Within PBE0@PBE, the (11-20) surface of MgCdS2 (magnesium cadmium sulfide) [P3m1] (d_slab = 4.1 Å) is found to have a theoretical electronic band gap of 4.6 eV.
Ge substituting for Fe (site 2 of 2) in SrFe2P4O14 [P-1] (1 in 4) was studied in DFT (PBE) (remark: not the ground state), where its total spin moment per cell equals 14 μB and its maximum local spin moment equals 3.791 μB.
CdHgSe2 (cadmium mercury selenide) [P3m1] was studied in MACE-MPA-0 (machine-learned potential), where its atomic volume equals 31 A^3/atom.
Within PBE0@PBE, a sheet of Mg2SnBr6 is found to have a CBM depth below vacuum of 2.8 eV.
Within DFT-LDA, a P substitutional on N in CaN2 (calcium nitride) [I4/mmm] (1 in every 16 substituted) is found to have a density of states within about 0.4 eV of the Fermi energy of 0.447 states/eV per atom.
A neutral native B interstitial in Ru2B3 (ruthenium boride) [P63/mmc] (supercell size: 40 atoms) was studied in DFT (PBE), where its maximum host-atom displacement equals 0.059 Å.
A P substitutional on Se in a sheet of WSe2 (tungsten selenide) (1 in every 24 substituted) was studied in DFT (PBE) (remark: doubtful: it includes the strain energy of another functional's geometry), where its substitution energy equals 1.2 eV.
Within DFT (PBE), Ni2GeSi (010) [Pmc21] (d_slab = 11.5 Å) is found to have a surface energy γ of 1.9 J m⁻².
Within r2SCAN meta-GGA, an Al substitutional on Si in HfSiC2 [R3m] (1 in every 7 substituted) is found to have an a-axis length of 3.321 Å, a lattice constant c of 16.62 Å, a mean dopant–neighbour distance over the 4 closest atoms of 2.108 Å and a per-atom volume change ΔV/V0 of 0.987 %.
Within PET-OMAD-S (machine-learned potential), rhombohedral Al4C3 is found to have an atomic volume of 11 A^3/atom. Measurements on it find a volume of 11.42 Å³/atom (diffraction).
Within DFT (PBE), the (110) surface of rock-salt LiCl [Fm-3m] (3.6 Å film) is found to have a CBM depth below vacuum of 1.8 eV.
The neutral Sc vacancy in GaScO3 (gallium scandium oxide) [R32] (supercell size: 40 atoms) was studied in DFT (PBEsol), where its average outward displacement of the defect's nearest neighbors equals 0.211 Å and its maximum host-atom displacement equals 0.403 Å.